First-principles data

We ran LDA (VWN) on Sc₂FeAl₃ (R-3m) and found that its electronic density of states near the Fermi level (within about 0.2 eV) is 0.958 states/eV per atom, its spin polarisation of the electronic states near the Fermi level is -15.86 % and its maximum site-projected spin moment is 1.550 μ_B. When MgZnPF (P-6m2) is calculated with HSE06, the calculated Eg (direct) is 1.078 eV. When PbTiO₃ (lead(II) titanate) (P4mm) is calculated with HSE06, the calculated electronic band gap is 2.75 eV. When 3C-aluminium nitride is calculated with HSE06, the calculated electronic band gap is 4.55 eV. As measured, AlN (F-43m) has a band gap of 5.34 eV (zincblende). We ran PBEsol on α-LiAlO2 (R-3m) (-2.4% biaxial strain in the (0001) plane) and found that its total energy per atom referenced to zero strain is 15.81 meV/atom and its average in-plane stress (tensile positive) is -13.17 GPa. When BaCaTi₂O₆ (Fm-3m) (+1.5% isotropic strain within the (111) plane) is calculated with PBEsol (remark: doubtful: the result may have an error that comes from the set-up or the analysis), the me* is 0.56 m0. We ran r2SCAN on BaAu2 (P6/mmm) and found that its lattice constant a is 4.847 angstrom, its c is 4.177 angstrom, its crystal density is 10.38 g cm⁻³ and its mean nearest-neighbour distance is 3.030 angstrom. Experimentally, it has a = 4.804, c = 4.119 Å. When SnPb2Si3Ge6 (P31m) (-2.4% biaxial strain in the (0001) plane) is calculated with LDA, the lowest optical phonon frequency at Γ (imaginary shown as negative) is 43.05 cm-1. When PtTe₂ (platinum ditelluride) (Pa-3) is calculated with PBE, the isotropic aggregate VP is 3.631 km s⁻¹, the isotropic aggregate VS is 1.734 km s⁻¹ and the Debye temperature from elastic wave velocities is 198.8 K. We ran PBEsol on AgSn2 (Fm-3m) (on the lattice of IrSn2) (remark: doubtful) and found that its electronic density of states near the Fermi level (within about 0.2 eV) is 0.450 states/eV per atom and its ⟨vF⟩ is 11.31 10⁵ m/s. When ReCl₆ (rhenium(VI) chloride) (R-3) (under uniaxial strain of -3% in the [0001] direction, other dimensions fixed) is calculated with r2SCAN+rVV10, the mean nearest-neighbour distance is 2.281 angstrom, the shortest Cl–neighbor distance in the first coordination shell is 2.281 angstrom and the d_max from Cl to its first coordination shell is 2.281 angstrom. We ran PBEsol on w-boron nitride (P6₃mc) (under uniaxial strain of +3% in the [0001] direction) (remark: without LO-TO splitting) and found that its highest-frequency Γ mode without LO–TO splitting is 1095 cm-1. In the lab, unstrained BN (hexagonal, P63/mmc) shows a highest zone-centre phonon of 1370 cm⁻¹ (Lorentz oscillator parameters from literature infrared data). When HfWO₄ (Pc) (at 7.5 GPa) is calculated with PBEsol, the electronic density of states near the Fermi level (within about 0.4 eV) is 0.315 states/eV per atom. When PdFe₂ (Immm) is calculated with EAM (force field) (remark: doubtful: it relaxed to a cell whose proportions differ from the given one's by over 8%; without LO-TO splitting), the highest-frequency Γ mode without LO–TO splitting is 262 cm-1. We ran PBEsol on a sheet of MgSn5O6 and found that its lattice constant a is 3.711 angstrom, its b is 11.67 angstrom, its mean nearest-neighbour distance is 2.133 angstrom and its thickness excluding van der Waals radii is 2.513 angstrom. We ran PBE on FePdB₂ (Amm2) (+1.2% isotropic strain within the (001) plane) and found that its d_max from Fe to its first coordination shell is 2.259 angstrom and its perpendicular strain ε⊥ along the (001) normal is -1.694 %. When ScAgI₄ (P2/m) is calculated with r2SCAN+rVV10, the reciprocal of the direction-averaged inverse hole effective mass is 0.672 m0. We ran PBE on Hg₂B (Pnnm) (same cell size and shape as Ag₂B) and found that its mean nearest-neighbour distance is 2.155 angstrom and its average distance from the Hg site to its 3 nearest neighbors is 2.272 angstrom. When SrC₂N₂S₂ (C2/c) is calculated with r2SCAN, the shortest S–neighbor distance in the first coordination shell is 1.617 angstrom and the d_max from S to its first coordination shell is 1.617 angstrom. We ran PBE on YMgGe (Cmcm) and found that its volume per atom is 22.6 Å^3/atom. When In₆PAs₃Sb₂ (Pmm2) is calculated with LDA, the lowest optical phonon frequency at Γ (imaginary shown as negative) is 29.04 cm-1. We ran PBE+D3(BJ) on ReWS₃Se (P3m1) and found that its electronic density of states near the Fermi level (within about 0.2 eV) is 0.407 states/eV per atom. When a sheet of TaMoS2Se2 is calculated with SevenNet-0 (machine-learned potential), the formation energy from the elements is -0.88 eV atom⁻¹. When NaZnHBr₂ (Pmmm) is calculated with GLLB-SC, the calculated electronic band gap is 2.92 eV. We ran PBE on Fe₃Co₄Ni₅ (Pmmm) and found that its lattice constant a is 3.533 angstrom, its b is 3.579 angstrom, its c is 10.54 angstrom, its crystal density is 8.680 g cm⁻³ and its mean nearest-neighbour distance is 2.488 angstrom. We ran LDA on TaNbMo2Co12 (P-6m2) and found that its magnetic moment per atom is 0.00 μ_B/atom. When ScNiSb (F-43m) (same cell size and shape as ScPtSb) is calculated with PBE, the magnetic moment per atom is 0.00 μ_B/atom. When monoclinic hafnium(IV) oxide is calculated with PBEsol (remark: doubtful), the reciprocal of the direction-averaged inverse hole effective mass is 2.551 m0. We ran PBE on a sheet of NbWReS6 (+0.5% uniaxial strain in its plane, at right angles to a shortest lattice vector) and found that its electron affinity χ is 4.45 eV. We ran GFN1-xTB (tight binding) on CSi₁₅ (Amm2) and found that its lowest optical phonon frequency at Γ (imaginary shown as negative) is 68.63 cm-1. We ran PBEsol on LaYO3 (P-3m1) (+3% biaxial strain in the (0001) plane) and found that its calculated electronic band gap is 3.76 eV. When MgSnZnO3 (P3m1) is calculated with LDA, the me* is 0.33 m0.